CaSnF4 (P4/nmm, no. 129) by HSE06@PBE -> calculated band gap 4.40 eV
C16 Zr2Ni (I4/mcm), -4.5% uniaxial strain along [100] by DFT (r2SCAN) -> calculated band gap 0.00 eV [measured: unstrained Zr2Ni (I4/mcm): band gap 0 eV (a metal, no gap)]
GaAlN2 (P3m1, no. 156), -1% (11-20) biaxial strain by DFT-PBEsol -> volume 10.8 Å^3/atom
HfZr3O8 (P-4m2, no. 115), -2.4% (001) biaxial strain by rSCAN -> electron effective mass 0.97 mₑ
boron nitride, freestanding sheet by hybrid DFT (HSE06) -> ionization potential 6.64 eV
Mn2Co2N (Cmmm, no. 65) by DFT-PBE -> magnetic moment 1.35 μ_B/atom
Hf3N2 (R3m, no. 160), +0.8% (10-10) biaxial strain by DFT-PBE -> volume 14.1 Å^3/atom
MgZnSiSe4 (C2/m, no. 12) by DFT-PBE -> volume 24.4 Å^3/atom
BaFe2HfO6 (R3, no. 146) by DFT (r2SCAN) -> max. atomic spin moment m_s 3.981 μB
PbGe2SnTe5 (P3m1, no. 156) by rev-vdW-DF2 -> volume 30.3 Å^3/atom
B8N7P (Pm), +1.6% uniaxial strain along [010], other dimensions held by DFT-PBEsol -> calculated band gap 0.49 eV
disilicon dinitride oxide (Imm2, no. 44) by MACE-MPA-0 (machine-learned potential) -> incompressibility 181 GPa
HfTi3O8 (Cm, no. 8), -3.6% (001) biaxial strain by GLLB-SC -> calculated E_g (direct) 5.546 eV
Li5AgO2S (P4/mmm, no. 123), uniaxially strained by +1.5% along [100] by DFT-PBEsol (remark: doubtful) -> electron effective mass 0.73 mₑ
CdHg3I8 (P-42m, no. 111) by PBE+D3(BJ) -> electron effective mass 0.20 mₑ
Fe2Co2PdNi3 (Pmm2, no. 25) by r2SCAN+rVV10 -> average DOS within approximately ±0.2 eV of the Fermi level 0.566 states/eV per atom, spin polarization P close to the Fermi level -54.50 %, max. atomic spin moment m_s 3.189 μB
Y2RhZn (P4/mmm), -3% biaxial strain in the (001) plane by DFT-PBE -> lowest optical phonon frequency at Γ (imaginary shown as negative) 97.16 cm-1
GeSi2O6 (C2, no. 5) by rigid-ion Morse (force field) -> volume 13.7 Å^3/atom
LaYSc2O6 (R3, no. 146) by DFT-PBEsol -> unit-cell edge length a 5.779 Å, lattice parameter c 14.82 Å, crystal density 4.809 g/cm³, avg. NN distance r_NN 2.137 Å
In2GaAlN4 (P3m1), P3m1 order with 20% unlike pairs by DFT-PBEsol -> unit-cell edge length a 3.333 Å, lattice parameter c 10.94 Å, crystal density 6.032 g/cm³, avg. NN distance r_NN 1.989 Å
Ga2AlN3 (P3m1), P3m1 order with 17% unlike pairs by PBE0@PBE -> calculated band gap 4.34 eV [measured: Ga2AlN3 (alloy, P63mc): band gap 4.09 eV (film, photoluminescence peak)]
HfTiNb2Si8 (Imm2, no. 44) by DFT (r2SCAN) -> average DOS within approximately ±0.4 eV of the Fermi level 0.370 states/eV per atom
MgScGaO4 (R3m, no. 160) by DFT-PBEsol (remark: without LO-TO splitting) -> top zone-centre optical mode 662 cm-1
Mg2SnSiN4 (C2, no. 5), (001) plane strained biaxially by +3.6%, remaining dimensions unchanged by PBE0@PBE -> calculated E_g (direct) 3.649 eV
Na2AgCuO4 (Amm2, no. 38), +0.5% (100) biaxial strain by SevenNet-0 (machine-learned potential) -> volume 15.1 Å^3/atom
4H-SiC (P63mc), +2.25% biaxial strain in the (0001) plane, other dimensions held by TPSS -> calculated E_g (direct) 3.458 eV [measured: unstrained SiC (cubic, F-43m): smallest direct gap 6.0 eV (300 K)]
InBP2 (P-4m2, no. 115) by DFT (r2SCAN) (remark: doubtful: it includes the strain energy of another functional's geometry) -> E_form -0.03 eV atom⁻¹
L10 MnPd (P4/mmm, no. 123), +1.8% shear, axes [100] and [001] by DFT-PBE (remark: doubtful: the run may have ended in a false, metastable or unconverged electronic or spin state) -> average DOS within approximately ±0.4 eV of the Fermi level 0.477 states/eV per atom
Ag2ClBr (Imma), +2.4% biaxial strain in the (001) plane by DFT-PBE -> energy relative to the unstrained structure 2.650 meV per atom, average in-plane normal stress (+ tensile, − compressive) 0.849 GPa
Hg4SSe3 (Cm, no. 8) by DFT-PBE (remark: doubtful: it includes the strain energy of another functional's geometry) -> E_form -0.18 eV atom⁻¹
NbW2Mo (C2/m, no. 12), C2/m atomic arrangement with 67% mixed pairs by SCAN (remark: doubtful: it includes the strain energy of another functional's geometry) -> total energy with respect to the P2/m-ordered phase -0.046 meV per atom
TiRh (P4/mmm, no. 123), (001) plane strained biaxially by +3.6%, remaining dimensions unchanged by PW91 -> average DOS within approximately ±0.2 eV of the Fermi level 1.400 states/eV per atom, Fermi velocity averaged over the Fermi surface 3.203 10⁵ m/s, energy relative to the unstrained structure 41.09 meV per atom, average in-plane normal stress (+ tensile, − compressive) 11.64 GPa